Calculated properties

Q: What does DFT (LDA) give for MnNbAs2 (manganese niobium arsenide) [#164] (under biaxial strain of +2% in the (0001) plane, other dimensions fixed)?
A: The DOS within ~0.2 eV of E_F is 0.715 states/eV per atom, the average Fermi velocity is 2.899 10⁵ m/s, the spin polarization around the Fermi energy is -24.65 % and the max. atomic spin moment m_s is 2.276 μB.

Q: What does DFT-PBEsol give for the Ni-Ag-Cu-Sn compound Ni4AgCuSn2 [#123] (uniaxially strained by -1% along [100])?
A: The DOS within ~0.2 eV of E_F is 0.578 states/eV per atom, the strain energy E_s is 0.149 meV/atom and the stress along the uniaxial loading direction (positive for tension) is -0.544 GPa.

Q: What does LAK give for BaAl2SnO6 (barium aluminum tin oxide) [#123]?
A: The DOS within ~0.2 eV of E_F is 0.069 states/eV per atom.

Q: What does DFT-PBE give for TaAl [P4/mmm] (on the lattice of VAl)?
A: The DOS within ~0.2 eV of E_F is 0.319 states/eV per atom, the elastic constant C11 is 589.1 GPa, the elastic constant C12 is 93.06 GPa, the elastic constant C13 is 212.8 GPa, the elastic constant C33 is 382.2 GPa and the elastic constant C44 is 174.1 GPa.

Task: estimate the DFT-PBEsol result for the Ag-Bi compound Ag2Bi3 [#164].
Answer: DOS within ~0.2 eV of E_F 0.441 states/eV per atom

Q: What does DFT-r2SCAN give for Li3Ga [Fm-3m]?
A: The DOS within ~0.2 eV of E_F is 0.377 states/eV per atom and the average Fermi velocity is 8.531 10⁵ m/s.

Task: estimate the DFT-r2SCAN result for PtHfSe2Te2 [#10] (6 GPa).
Answer: DOS within ~0.2 eV of E_F 0.212 states/eV per atom

Task: estimate the DFT-PBEsol result for fluorite-type LuH2.
Answer: DOS within ~0.2 eV of E_F 0.191 states/eV per atom and average Fermi velocity 7.243 10⁵ m/s

Q: What does DFT-PBEsol give for cubic perovskite RuBaO3 (applied [110]–[001] shear of +2.25%)?
A: The DOS within ~0.2 eV of E_F is 0.676 states/eV per atom, the spin polarization around the Fermi energy is 3.68 %, the max. atomic spin moment m_s is 0.649 μB, the strain energy E_s is 1.849 meV/atom and the shear component of the stress tensor is 2.084 GPa.

Q: What does DFT-PBE give for Si4C3Ge [Cm] (-4.5% uniaxial strain along [100], other dimensions held)?
A: The DOS within ~0.2 eV of E_F is 0.125 states/eV per atom, the strain energy E_s is 28.45 meV/atom and the stress along the uniaxial loading direction (positive for tension) is -16.29 GPa.

Task: estimate the DFT-PBE result for AuGaH4 (gold gallium hydride) [#65].
Answer: DOS within ~0.2 eV of E_F 0.009 states/eV per atom

Task: estimate the SCAN result for BiRuTi2O6 (bismuth ruthenium titanium oxide) [#146] (5 GPa).
Answer: DOS within ~0.2 eV of E_F 0.256 states/eV per atom

Q: What does DFT-r2SCAN give for Hf2Zr2NbN5 [R3m] (-4.5% biaxial strain in the (0001) plane)?
A: The DOS within ~0.2 eV of E_F is 0.289 states/eV per atom, the strain energy E_s is 72.14 meV/atom and the average in-plane normal stress (+ tensile, − compressive) is -22.95 GPa.

Q: What does AM05 give for TiSi2 (titanium silicide) [#225]?
A: The DOS within ~0.2 eV of E_F is 1.119 states/eV per atom, the average Fermi velocity is 3.476 10⁵ m/s and the max. atomic spin moment m_s is 0.000 μB.

Q: What does DFT-r2SCAN give for TaVN2 (tantalum vanadium nitride) [#25] (uniaxially strained by -3% along [100])?
A: The DOS within ~0.2 eV of E_F is 0.087 states/eV per atom, the strain energy E_s is 24.52 meV/atom and the stress along the uniaxial loading direction (positive for tension) is -27.30 GPa.

Q: What does SCAN give for C49 HfSi2 [#63]?
A: The DOS within ~0.2 eV of E_F is 0.219 states/eV per atom.

Q: What does DFT-PBE give for ordered Zr0.25Hf0.75Si [#6] (using the ZrTi3Si4 cell parameters)?
A: The DOS within ~0.2 eV of E_F is 0.212 states/eV per atom.

Q: What does r2SCAN+rVV10 give for MoTaSTe3 [P3m1]?
A: The DOS within ~0.2 eV of E_F is 0.569 states/eV per atom.

Q: What does DFT (LDA) give for Pd2HgFeO4 [C2/m]?
A: The DOS within ~0.2 eV of E_F is 0.635 states/eV per atom, the spin polarization around the Fermi energy is -45.57 % and the max. atomic spin moment m_s is 1.381 μB.

Q: What does PBE+D3(BJ) give for TaMoS3Te [P3m1]?
A: The DOS within ~0.2 eV of E_F is 0.430 states/eV per atom.

Task: estimate the r2SCAN+D3(BJ) result for HfCl3 (hafnium chloride) [#193] (0.5 GPa) (remark: doubtful).
Answer: DOS within ~0.2 eV of E_F 0.296 states/eV per atom

Task: estimate the DFT-r2SCAN result for VCu2Ge (vanadium copper germanide) [#123].
Answer: DOS within ~0.2 eV of E_F 0.505 states/eV per atom and average Fermi velocity 3.394 10⁵ m/s

Task: estimate the DFT-PBE result for V [#229] (under biaxial strain of +1.5% in the (110) plane, other dimensions fixed).
Answer: DOS within ~0.2 eV of E_F 1.761 states/eV per atom, average Fermi velocity 3.949 10⁵ m/s, strain energy E_s 7.646 meV/atom and average in-plane normal stress (+ tensile, − compressive) 5.325 GPa

Task: estimate the WC result for Rb [Im-3m].
Answer: DOS within ~0.2 eV of E_F 0.911 states/eV per atom and average Fermi velocity 7.415 10⁵ m/s

Q: What does DFT-r2SCAN give for MoZrCSi [#160]?
A: The DOS within ~0.2 eV of E_F is 0.304 states/eV per atom and the average Fermi velocity is 3.029 10⁵ m/s.

Q: What does PBE+D3(BJ) give for NaSb (sodium antimonide) [#216]?
A: The DOS within ~0.2 eV of E_F is 1.797 states/eV per atom and the average Fermi velocity is 3.291 10⁵ m/s.

Task: estimate the DFT-r2SCAN result for TaVS5 (tantalum vanadium sulfide) [#6].
Answer: DOS within ~0.2 eV of E_F 0.382 states/eV per atom

Q: What does PBE+D3(BJ) give for 1T-PtTe2?
A: The DOS within ~0.2 eV of E_F is 0.438 states/eV per atom, the Hill shear modulus is 42.58 GPa, the modulus of elasticity (Hill average) is 106.8 GPa, the elastic constant C11 is 165.8 GPa, the elastic constant C12 is 53.43 GPa and the elastic constant C13 is 45.86 GPa.

Q: What does DFT-PBEsol give for the Au-Cu-In-Sn compound Au2Cu2In3Sn [#25]?
A: The DOS within ~0.2 eV of E_F is 0.333 states/eV per atom.

Q: What does DFT-r2SCAN give for the Mo-Co compound Mo2Co [#225] (10 GPa)?
A: The DOS within ~0.2 eV of E_F is 1.206 states/eV per atom and the average Fermi velocity is 3.490 10⁵ m/s.

Task: estimate the DFT-PBE result for alpha-Sn [Fd-3m].
Answer: DOS within ~0.2 eV of E_F 0.082 states/eV per atom, Hill shear modulus 20.75 GPa, modulus of elasticity (Hill average) 51.75 GPa, elastic constant C11 53.99 GPa, elastic constant C12 24.18 GPa and elastic constant C44 25.89 GPa
In experiments on it, the C11 is 69 GPa (gray tin, 300 K), the C12 is 29 GPa (diamond) and the C44 is 32 GPa (inelastic neutron scattering data). In experiments on Sn (I41/amd), the shear modulus is 20.8 GPa and the Young's modulus is 49.9 GPa (cast).

Task: estimate the WC result for Co3PdSi4 (cobalt palladium silicide) [#146] (biaxially strained by +2% in the (10-10) plane).
Answer: DOS within ~0.2 eV of E_F 0.439 states/eV per atom, strain energy E_s 10.25 meV/atom and average in-plane normal stress (+ tensile, − compressive) 6.753 GPa